Task: estimate the hybrid DFT (HSE06) result for NbVIr₂ (space group P4/mmm) (remark: doubtful: it includes the strain energy of another functional's geometry).
Answer: enthalpy of formation -0.64 eV per atom

Task: estimate the PBEsol+DMFT result for NiPdZn₂As₂ (space group P4̄m2) (+1.5% axial strain in the [100] direction).
Answer: maximum long-time d-shell magnetic moment in the paramagnetic phase 0.037 Bohr magnetons, maximum short-time (τ = 0) d-shell moment 0.953 Bohr magnetons and effective mass enhancement 1.103

Q: What does rev-vdW-DF2 give for SrPt2GeAl (space group I-4m2)?
A: The calculated bandgap is 0.00 eV.

Q: What does r2SCAN+D3(BJ)-ATM+SOC give for NbPt2S3Se3 (space group Cm) (remark: doubtful: it includes the strain energy of another functional's geometry)?
A: The enthalpy of formation is -0.61 eV per atom.

Q: What does DFT (PBEsol) give for SrCuGe₂Si (space group I4mm)?
A: The DOS near EF (about ±0.2 eV) is 0.209 states/eV per atom, the direction-averaged Drude plasma frequency is 5.294 eV, the in-plane Drude plasma frequency is 6.255 eV, the free-carrier plasma energy in the c direction is 2.414 eV, the orientation-averaged ρλ product is 19.20 10⁻¹⁶ Ω m² and the ρ0λ within the basal plane is 14.39 10⁻¹⁶ Ω m².

Task: estimate the DFT (r2SCAN) result for HfGaGe (space group Imma).
Answer: enthalpy of formation -0.10 eV per atom

Task: estimate the PET-OMat-S (machine-learned potential) result for zircon-type LuPO₄.
Answer: mean atomic volume 11.6 Å³/atom
Measurements on it find a volume of 11.45 Å³/atom (diffraction).

Task: estimate the PET-OMAD-S (machine-learned potential) result for Rh₂CuAl₃ (space group P4/mmm).
Answer: enthalpy of formation -0.80 eV per atom

Q: What does PET-MAD-S 1.6 (machine-learned potential) give for Cs₄SeS₅ (space group Cm)?
A: The arithmetic mean of the Voigt and Reuss shear moduli is 8.00 GPa, the polycrystalline Young's modulus (Hill) is 20.19 GPa, the ν (Hill average) is 0.262, the longitudinal acoustic velocity (polycrystalline average) is 2.615 km/s, the transverse sound velocity vt of the polycrystalline aggregate is 1.485 km/s and the Debye temperature from elastic constants is 149.9 K.

Q: What does DFT (r2SCAN) give for Ta2W4Ru (space group R-3m)?
A: The electrical resistivity at 300 K is 16.0 μΩ-cm.

Task: estimate the DFT (LDA) result for Ti₄RuPd (space group P4/mmm).
Answer: DOS near EF (about ±0.4 eV) 0.826 states/eV per atom

Task: estimate the rVV10 result for TiS₂ (space group R3m) (remark: without LO-TO splitting).
Answer: maximum zone-center phonon frequency (no LO-TO splitting) 364 cm^-1

Q: What does MACE-MPA-0 (machine-learned potential) give for TiIr (space group Cmmm) ((001) biaxial strain, ε = +0.75%)?
A: The wavenumber of the lowest-lying optical phonon at the Brillouin zone centre (negative if imaginary) is 79.75 cm^-1.

Task: estimate the DFT (PBEsol) result for HgMg3Se4 (space group P-43m).
Answer: static k value 9.9

Q: What does SevenNet-l3i5 (machine-learned potential) give for Rh2AgZn3 (space group P4/mmm)?
A: The enthalpy of formation is -0.35 eV per atom.

Task: estimate the DFT (r2SCAN) result for CuAgB₂S₂Se₂ (space group C2) (+1.6% biaxial strain in (010), no Poisson relaxation).
Answer: wavenumber of the lowest-lying optical phonon at the Brillouin zone centre (negative if imaginary) 40.95 cm^-1, average ε∞ 7.978 and n_avg (long-wavelength limit, mean over directions) 2.825

Q: What does hybrid DFT (HSE06) give for In₈PAs₇ (space group R3m)?
A: The calculated minimum direct energy gap is 0.459 eV.

Q: What does DFT (r2SCAN) give for Tl₂CuSbS₄ (space group I4̄2m)?
A: The density is 5.401 g/cm^3, the avg. NN distance rNN is 2.518 Å, the a-axis length is 5.436 Å, the lattice constant c is 15.03 Å and the average of the 4 shortest interatomic distances from the Tl site is 3.080 Å.

Q: What does DFT (r2SCAN) give for cubic Laves phase YbCo₂?
A: The mean atomic volume is 15.0 Å³/atom.
Experimentally, YbCo2 (Fd-3m) has a volume of 15.04 Å³/atom (diffraction).

Q: What does PBEsol+D3 give for Se₂I (space group C2/m) (remark: doubtful: it includes the strain energy of another functional's geometry)?
A: The enthalpy of formation is -0.13 eV per atom.

Q: What does revTPSS give for AgLaPtAu (space group R3m)?
A: The DOS near EF (about ±0.2 eV) is 0.369 states/eV per atom and the average vF is 6.082 10⁵ m/s.

Q: What does PET-OMat-S (machine-learned potential) give for CdCN₂ (space group I4̄2d)?
A: The wavenumber of the lowest-lying optical phonon at the Brillouin zone centre (negative if imaginary) is 12.17 cm^-1.

Task: estimate the AM05 result for AgRu₇ (space group P4/mmm).
Answer: enthalpy of formation 0.22 eV per atom

Task: estimate the DFT (PBEsol) result for Fr₂AgGaF₆ (space group Fm3̄m).
Answer: arithmetic mean of the Voigt and Reuss shear moduli 8.97 GPa, polycrystalline Young's modulus (Hill) 25.34 GPa, stiffness matrix element C11 53.11 GPa, stiffness matrix element C12 46.37 GPa and stiffness matrix element C44 16.84 GPa